Computed values

At the AM05 level, Pb2SbVO6 (Amm2) (biaxially strained by +2.25% in the (100) plane, cell otherwise fixed) shows a calculated electronic band gap of 1.57 eV.
At the WC level, Hf2TaMoSi4 (hafnium tantalum molybdenum silicide) (Pmm2) shows a near-Fermi-level density of states (DOS, window half-width ≈ 0.2 eV) of 0.430 states/eV per atom.
According to PBE+D3(BJ), Mo4Se5Te3 (P3m1) (+2.4% equibiaxial strain in (0001)) has an average volume per atom of 22.0 Å^3/atom.
According to DFT (PBE), C54 TiSi2 (Fddd) (uniaxial strain ∥ [001]: -3%) has an average volume per atom of 13.9 Å^3/atom. Measurements on unstrained TiSi2 (Fddd) find a volume of 14.14 Å³/atom (diffraction).